First-principles data

compound; symmetry; system; functional; remark; result; expt.
AlTi4N3; P63/mmc, no. 194; -; vdW-DF3-opt2; -; "polycrystalline shear modulus G 157 GPa; Young's modulus (isotropic average) 376 GPa; isotropic Poisson ratio ν 0.197; single-crystal elastic constant C11 420 GPa; single-crystal elastic constant C12 106 GPa; single-crystal elastic constant C13 108 GPa"; shear modulus 127 GPa, Young's modulus 310 GPa, Poisson's ratio 0.22
La3LuSe6; Pnnm, no. 58; -; SCAN; -; formation energy from the elements -2.25 eV/atom; -
rock-salt CaTe; Fm-3m; -; vdW-DF2; -; length of lattice vector a 6.511 Å; a = 6.356 Å (NaCl type, 298 K)
Ag3PO4; P-43n, no. 218; on the r2SCAN structure; HSE06; -; calculated VBM–CBM gap 1.77 eV; -
SrFe2As2; I4/mmm, no. 139; -; r2SCAN+rVV10; -; spin moment per Fe atom 2.83 μB; ordered moment 0.94 μB (for Fe)
alpha-NiS; -; -; r2SCANh; -; calculated VBM–CBM gap 1.90 eV; band gap 0.15 eV (hexagonal NiAs-type, low-temperature phase, single crystal, optical reflectivity)
α-Zr; P63/mmc; -; rVV10; -; average volume per atom 23.7 Å³ per atom; volume 23.28 Å³/atom (diffraction)
marcasite-type OsP2; Pnnm; -; OFR2; -; formation energy from the elements -0.56 eV/atom; formation enthalpy -31.5 kcal/mol, or -0.455 eV/atom (298 K)
RbCaF3; Pm-3m, no. 221; -; PBE+D3; -; "polycrystalline shear modulus G 27.6 GPa; Young's modulus (isotropic average) 70.0 GPa; isotropic Poisson ratio ν 0.268; single-crystal elastic constant C11 108 GPa; single-crystal elastic constant C12 21.1 GPa; single-crystal elastic constant C13 21.1 GPa"; shear modulus 27.28 GPa (perovskite, 298 K, Hill average of measured single-crystal constants, ultrasonic pulse), Poisson's ratio 0.27 (perovskite, 298 K, Hill average of measured single-crystal constants, ultrasonic pulse)
ScSI; Pmmn, no. 59; on the r2SCAN+rVV10 structure; HISS; -; calculated direct gap E_g^dir 3.17 eV; -
Ni2Mo3O8; P63mc; -; LDA; -; average volume per atom 10.2 Å³ per atom; -
Co3O4; Fd-3m, no. 227; -; HSEsol; -; average volume per atom 9.1 Å³ per atom; volume 9.37 Å³/atom (diffraction)
CsCl-type TlI; Pm-3m; -; r2SCAN+rVV10; -; TO phonon wavenumber at the Brillouin zone centre 35.1 cm^-1; zone-centre TO phonon 53 cm⁻¹ (CsCl type, infrared absorption)
K2FeGe3Se8; P21; -; BLYP; it relaxed far from the starting structure; spin moment per Fe atom 3.16 μB; -
Cd4P2I3; Pbca, no. 61; -; rVV10; -; formation energy from the elements -0.34 eV/atom; -
braunite (Mn7SiO12); -; -; HSEsol; -; "single-crystal elastic constant C33 344 GPa; single-crystal elastic constant C44 88.1 GPa; single-crystal elastic constant C66 64.4 GPa"; -
Rh2VSn; I4/mmm, no. 139; -; HSEsol; in its own antiferromagnetic order; magnetic moment per atom 0.00 μB/atom; -
La2ZrS5; Pnma, no. 62; -; vdW-DF3-opt2; -; average volume per atom 21.5 Å³ per atom; volume 21.71 Å³/atom (100 K, diffraction)
triclinic TlSbS2; -; on the r2SCAN+rVV10 structure; QSGW with the vertex; -; calculated direct gap E_g^dir 2.31 eV; smallest direct gap 1.69 eV (300 K, reflectivity)
Li2B4O7; I41cd; -; PET-MAD (a learned potential that was trained on r2SCAN), at its own relaxed structure and not DFT's; -; formation energy from the elements -2.60 eV/atom; formation enthalpy -2.68 eV/atom (298 K)
NbIr; P4/mmm; -; r2SCAN+D4; -; average volume per atom 15.7 Å³ per atom; volume 15.66 Å³/atom (diffraction)
BaMnO3; P63mc, no. 186; -; revTPSS; -; spin moment per Mn atom 2.23 μB; BaMnO3 (hexagonal, P63/mmc): ordered moment 3 μB (for Mn, 1.8 K)
BaIn2O4; P21/c; -; PBE0; -; formation energy from the elements -1.96 eV/atom; -
ZnAl2O4 spinel; -; -; r2SCAN; of the electrons alone, at long wavelengths; optical refractive index 1.79; refractive index 1.8 (gahnite, at 589 nm)
PbTaSe2; P-6m2; -; PBEsol; -; magnetic moment per atom 0.00 μB/atom; -
CeOs4P12; Im-3; -; revTPSS; -; magnetic moment per atom 0.00 μB/atom; -
ZnBr2; I41/acd, no. 142; -; r2SCANh; -; calculated direct gap E_g^dir 4.69 eV; -
perovskite KMgF3; -; -; r2SCAN; -; ε(0) 6.2; static permittivity 5.39 (single crystal, infrared reflectivity at room temperature)
Pb4(BO3)2(SO4); P21/c, no. 14; -; HSE06; -; calculated direct gap E_g^dir 4.34 eV; band gap 4.03 eV (monoclinic)
strontianite (SrCO3); Pnma; -; PBEsol; -; formation energy from the elements -2.37 eV/atom; formation enthalpy -1218.4 kJ/mol (298 K)
xenotime HoPO4; -; -; PBE+D3; -; "polycrystalline shear modulus G 65.8 GPa; Young's modulus (isotropic average) 172 GPa; isotropic Poisson ratio ν 0.308; single-crystal elastic constant C11 282 GPa; single-crystal elastic constant C12 30.0 GPa; single-crystal elastic constant C13 98.6 GPa"; Young's modulus 170 GPa (polycrystal, 98% dense), Poisson's ratio 0.299 (polycrystal, 98% dense)
α-BeBr2; -; -; r2SCAN0; -; average volume per atom 29.1 Å³ per atom; volume 26.77 Å³/atom (diffraction)